[LDA] Cd2MgSe2Te in Cmc21, on the lattice of MgZn2Se2Te: computed band-gap energy = 0.73 eV
[HSE06] NiPt in Pm-3m: N(E) within ~0.2 eV of E_F = 1.013 states/eV per atom
[HSE06] ordered In0.2Ga0.8P0.2As0.8 in R3m: computed band-gap energy = 0.84 eV
[BEEF-vdW] LuS4V in C2/c: N(E) within ~0.4 eV of E_F = 0.305 states/eV per atom
[r2SCAN] As2BaCrNi in I-4m2, +3.6% biaxial strain in the (100) plane (remark: doubtful): magnetization M = 0.40 Bohr magnetons per atom
[HSE06] Ir7Zn in Fm-3m: ΔE_f = -0.06 eV atom⁻¹
[PBEsol] ScRu2RhB2 in Cmmm: ΔE_f = -0.55 eV atom⁻¹
[optPBE-vdW] Ga2LaNi2 in I4/mmm: lowest zone-center optical phonon frequency (negative if imaginary) = 43.41 cm-1
[r2SCAN] AlGa2P3 in C2221 (remark: without LO-TO splitting): top zone-centre optical mode = 447 cm-1
[HSEsol] MgZn2Zr in Amm2: computed band-gap energy = 0.00 eV
[r2SCAN] As2CaSrZn in Cmc21: electron effective mass = 0.32 mₑ
[HSE12s] CrTi5 in Cmmm: V/N = 16.2 Å³ per atom
[PBEsol] Ag2NbRh in P4/mmm: V/N = 16.0 Å³ per atom
[PBEsol] YPtAuAg in I-4m2: bulk modulus B_0 = 136 GPa
[HSE03+SOC] Ge2HfSi2W in P4mm: N(E) within ~0.2 eV of E_F = 0.233 states/eV per atom
[PET-OMAD-S (machine-learned potential)] Hg3Zn2SeTe4 in R3m: V/N = 30.8 Å³ per atom
[MACE-MPA-0+D3(BJ) (machine-learned potential)] Al3As2Sb in Imm2: ΔE_f = -0.29 eV atom⁻¹
[GLLB-SC] chalcopyrite magnesium silicon diphosphide, on the lattice of CdSiP2: computed band-gap energy = 2.75 eV [experiment: unstrained MgSiP2 (chalcopyrite, I-42d): band gap = 2.34 eV (UV-vis-NIR transmittance)]
[HSE06] Ag4Au3 in Immm, +3.6% uniaxial strain along [010]: computed band-gap energy = 0.00 eV
[HSE06] dicopper tin trisulfide in Imm2, +2% biaxial strain in the (001) plane (remark: doubtful): computed E_g (direct) = 0.554 eV
[PET-OMat-S (machine-learned potential)] ordered Zr1.5Ti0.5FeAl3 in R3m: V/N = 16.5 Å³ per atom
[r2SCAN+SOC] AgAuSn8 in C222, +2% biaxial strain in the (100) plane: mean in-plane stress σ_∥ (positive = tensile) = 1.680 GPa
[MACE-MPA-0 (machine-learned potential)] Cd3SbBrCl2 in Pm: VRH shear modulus G = 4.68 GPa, aggregate Young's modulus Y (VRH) = 12.38 GPa, highest zone-center phonon frequency of the computed cell = 189.8 cm-1, energy of mixing ΔE_mix (reference states: Cd3SbBr3 and Cd3SbCl3, both in space group Pm) = 1.466 meV per atom, VRH Poisson's ratio = 0.321, longitudinal sound velocity v_l (polycrystalline) = 2.105 km/s
[r2SCAN] A15 trimolybdenum silicide: N(E) within ~0.2 eV of E_F = 0.470 states/eV per atom
[PBE0] InAl2P3 in Imm2, on the lattice of InAl2As3: computed band-gap energy = 2.88 eV
[optB88-vdW] AgCu in Pm-3m (remark: without LO-TO splitting): top zone-centre optical mode = 195 cm-1
[r2SCAN] As3In6NP2 in P3m1 (remark: without LO-TO splitting): top zone-centre optical mode = 501 cm-1
[PBEsol] β-lead(IV) oxide in P42/mnm, +1.5% uniaxial strain along [100]: E_strained − E_unstrained = 0.524 meV per atom, uniaxial tensile stress (negative in compression) = 0.823 GPa
[HSE06] CaSrSb in I4/mmm: computed band-gap energy = 0.00 eV
[PBEsol] AlAu4ZnZr2 in P-3m1: ΔE_f = -0.55 eV atom⁻¹
[r2SCAN+D3(BJ)] CsKCd2OSe2 in Cm: hole conductivity effective mass (directional harmonic mean) = 0.726 mₑ, highest zone-center phonon frequency of the computed cell = 574.4 cm-1
[WC] ordered Mg0.5Hg0.5Se in P-4m2, +3.6% biaxial strain in the (001) plane, other dimensions held: lowest zone-center optical phonon frequency (negative if imaginary) = 44.80 cm-1